We ran r²SCAN+SOC on FeB-type hafnium monosilicide and found that its atomic volume is 16.9 Å^3/atom. In experiments on HfSi (Pnma), the volume is 16.97 Å³/atom (diffraction).
When rhombohedral Al7GaN4As4 (space group R3m) is calculated with PET-OMAD-S (machine-learned potential), the atomic volume is 15.9 Å^3/atom.
We ran B3LYP on tetragonal SnCaS2 (space group P4/mmm) (biaxially strained by +1.5% in the (001) plane) and found that its atomic volume is 25.7 Å^3/atom.
When Pt2CoIn (space group P4/mmm) is calculated with r2SCAN, the atomic volume is 15.5 Å^3/atom.
When monoclinic silver diphosphide (AgP2) (space group P21/c) (biaxially strained by +1% in the (100) plane) is calculated with PBEsol, the atomic volume is 18.5 Å^3/atom. In experiments on unstrained AgP2 (P21/c), the volume is 18.76 Å³/atom (diffraction).
We ran HSE06 on monoclinic GaAlBaO4 (space group Cc) and found that its atomic volume is 15.4 Å^3/atom.
We ran mBEEF on monoclinic Sc3SiTe2 (space group C2/m) and found that its atomic volume is 24.1 Å^3/atom.
We ran optPBE-vdW on cubic Cu4HfMg (space group F-43m) and found that its atomic volume is 14.7 Å^3/atom.